Compound; Symmetry; System; Theory; Remark; Result; measured
cubic LiBaF3; Pm-3m, No. 221; -; GGA-PBEsol; -; "calculated widest gap near the Fermi level 6.591 eV; calculated gap between filled and empty levels 6.591 eV"; optical gap = 10.08 eV (single crystal, VUV absorption edge)
GeSn4SiN8; Pm; -; GGA-PBEsol; doubtful; energy of formation -0.02 eV per atom; -
tetragonal In2PAs; P-4m2, No. 115; substitutional cadmium impurity at the indium site, Cd doping level: 25%; GGA-PBE; -; calculated gap between filled and empty levels 0.000 eV; -
triclinic Pd4TeSeS6; P1, No. 1; -; r²SCAN; -; calculated band gap 0.00 eV; -
CdHgSTe; P3m1; (11-20) surface, 6.6 Å film; HSE; -; electron affinity 3.90 eV; -
trigonal Co2NiSi6; P-3m1, No. 164; -; r²SCAN; -; energy of formation -0.43 eV per atom; -
orthorhombic TaWMo(1 0 0) surface; Fmm2, No. 42; film thickness 8.0 Å; PET-MAD-S 1.6 (machine-learned potential); -; surface energy 3.58 J/m²; -
orthorhombic ZnGeN2(1 0 0) surface; -; film thickness 13.8 Å; GGA-PBE; -; surface energy 1.53 J/m²; -
orthorhombic InSc3N4; Pmm2, No. 25; substitutional magnesium impurity at the scandium site (site 3 of 3), +2% in-plane biaxial strain, (001)-oriented (hexagonal parent {10-10}), doping level 1 in 12; GGA-PBE; -; "calculated widest gap near the Fermi level 1.360 eV; calculated gap between filled and empty levels 0.000 eV"; -
A15 Ti3Ir; Pm-3n; Hf substituting for Ti, 16.7% Hf; WC; -; density of states within about 0.4 eV of the Fermi level 1.223 states/eV per atom; -
CuCrS2; R3m; (11-20) surface, 5.2 Å film; GGA-PBEsol; -; surface energy 0.78 J/m²; -
tetragonal Ga2Al2PAs3; P-4m2, No. 115; substitutional carbon impurity at the phosphorus site, on 1 of 4 sublattice sites; AM05; -; "calculated widest gap near the Fermi level 0.951 eV; calculated gap between filled and empty levels 0.000 eV"; -
monoclinic Zn2Sn2Se3Te3; Cm, No. 8; -; PET-OMAD-S (machine-learned potential); doubtful: it includes the strain energy of another functional's geometry; energy of formation -0.21 eV per atom; -
orthorhombic WRuO4; Cmmm, No. 65; substitutional nitrogen impurity at the oxygen site (next to 2 Ru and 1 W), -2% equibiaxial strain parallel to (010), a {110} plane of the underlying tetragonal lattice, N doping level 25%; r²SCAN; doubtful: the average over energy may be far from the value at the Fermi level itself, and can even change the other way; density of states within about 0.4 eV of the Fermi level 0.445 states/eV per atom; -
EuGe2-type SrGe2(11-20) surface; -; film thickness 8.4 Å; PET-OMat-S (machine-learned potential); -; surface energy 0.64 J/m²; -
2H-MoS2; P63/mmc; neutral Mo vacancy, under +2.4% of biaxial strain in the (0001) plane, 24-atom cell; PBE+D3(BJ); -; "mean outward shift of the defect site's first shell of neighbours 0.020 Å; largest shift of a host atom 0.048 Å"; -
orthorhombic Ni4GeSi3; Amm2, No. 38; -; GGA-PBEsol; -; calculated band gap 0.00 eV; -
MnBi2Te4; -; neutral bismuth on the tellurium site (next to 3 Mn) in a sheet, +0.8% in-plane biaxial strain, 28-atom supercell; WC; -; "net spin moment of the cell 19 μB; largest spin moment on one atom 4.472 μB"; -
fluorite-type Al2Cu; -; -; SevenNet-l3i5 (machine-learned potential); -; energy of formation -0.20 eV per atom; Al2Cu (I4/mcm): formation enthalpy = -9.75 kcal/mol, or -0.141 eV/atom (298 K)
Fe3CoNi2Sn6; Cmmm; -; GGA-PBE; -; energy of formation -0.08 eV per atom; -
Cs2PtF6; Fm-3m; -; GGA-PBEsol; -; static permittivity 5.8; -
ScGa3Al2N6; P3m1; neutral Sc-on-Al antisite (site 2 of 2), 36-atom cell, from the pure elements; PW91; doubtful: it includes the strain energy of another functional's geometry; defect formation energy -0.12 eV; -
Zr2O2STe; P21; (100) surface, 5.8 Å film; LDA; -; electron affinity 4.34 eV; -
rutile VO2; P4_2/mnm, No. 136; -; r²SCAN; -; net moment 0.33 μB per atom; -